Simulation summary

| crystal | symmetry | case | method | result | lab value |
|---|---|---|---|---|---|
| Sc$_2$Ta$_2$W$_3$Re$_2$ intermetallic | P$\bar{3}$m1 | (10$\bar{1}$4)-oriented surface | r2SCAN+rVV10 | surface energy 3.2 J m⁻² | - |
| Na$_2$MgSnS$_4$ (sodium magnesium tin sulfide) | P2/m | - | r2SCAN+rVV10 | net magnetization 0.0 Bohr magnetons per atom | - |
| TiPd12 | Im-3 | (301) surface | r²SCAN | surface energy 1.8 J m⁻² | - |
| Co$_2$O$_3$ (cobalt(III) oxide) | Cm | - | r2SCAN+U+rVV10 | net magnetization 0.0 Bohr magnetons per atom | - |
| ScCu$_4$P$_2$ (scandium copper phosphide) | P4$_2$/mnm | - | LDA | ρ$_{calc}$ 6.81 g/cc; density of states at the Fermi energy 0.26 per eV per atom | - |
| BaHfP2 | I-42d | - | r²SCAN | cell volume per atom 30 A^3/atom | - |
| SrMnO$_3$ (strontium manganite) | C222$_1$ | - | HSE06 | calculated minimum direct energy gap 3.64 eV; ρ$_{calc}$ 5.46 g/cc; energy relative to the most stable decomposition products -21 meV/atom | SrMnO3 (4H hexagonal perovskite, P63/mmc): band gap 2.5 eV (film, UV-Vis transmission) |
| GaMoO$_3$ (gallium molybdenum oxide) | C2/c | - | r2SCAN+U | largest site-resolved magnetic moment 1.76 Bohr magnetons; saturation magnetic polarisation J$_s$ 0.00 T | - |
| CaBAsO5 | P21/c | - | r²SCAN | calculated minimum direct energy gap 4.19 eV | - |
| B2 FeCo | Pm-3m | (210) surface | r²SCAN | work function 4.3 eV | - |
| Co$_3$Ni$_4$ZnGa$_4$ intermetallic | P3m1 | - | r²SCAN | cell volume per atom 12 A^3/atom | - |
| Ag2ZnBr2Cl2 | F-43m | - | a hybrid's calculation of manganese's light (HSE06 ΔSCF on r2SCAN+U's structure, scaled to measurement) | Mn²⁺ emission energy 2.4 eV | - |